Within GGA-PBEsol, hexagonal intermetallic Ti5Ga3 in P6_3/mcm, No. 193 is found to have a cell parameter a of 7.541 Å and a lattice parameter c of 5.225 Å. In experiments on Ti5Ga3 (P63/mcm), a = 7.604, c = 5.288 Å (diffraction).
Within PW91, the (010) orthorhombic Ge1 Mo1 Si3 W1 surface in Amm2, No. 38 (thickness t = 4.6 Å) is found to have an electron work function of 4.45 eV.
Within GGA-PBEsol, the (100) surface of tetragonal MgTe3 (magnesium telluride) in P-42_1m, No. 113 (thickness t = 7.8 Å) (remark: doubtful: the cells may differ in a second way, such as a distortion that only some of them made, so their differences needn't come from the stated change) is found to have a computed minimum direct energy gap of 0.641 eV.
Within GGA-PBEsol, the (110) zinc-blende SiGe surface (5.9-Å-thick slab passivated with hydrogen) is found to have a surface energy referenced to the bulk and molecular H2 of 0.255 J m⁻².
Within PET-OMat-S (machine-learned potential), Ga on the Al site (next to 1 As and 3 P) in monoclinic Al2 As1 P1 in Cm, No. 8 (-3.6% (11-20) biaxial strain ({110} of the parent cubic lattice), 1 out of 18 replaced) is found to have an energy of substitution of 0.41 eV.
Within GGA-PBE, Zn substituting for Mn in MnFe in Pm-3m (12.5% Zn) is found to have a density of states within about 0.4 eV of the Fermi energy of 1.382 states/eV per atom, a spin polarization near the Fermi level of 48.92 %, a cell spin magnetic moment of 19.96 μ_B and a maximum local spin moment of 1.704 μ_B.
Within LDA, orthorhombic HfZrH4 (hafnium zirconium hydride) in Imma, No. 74 is found to have a density of states within about 0.4 eV of the Fermi energy of 0.238 states/eV per atom.
A sheet of SbBr3 in R-3 (4 layers) was studied in r2SCAN+D3(BJ), where its ionization potential (IP) equals 6.87 eV.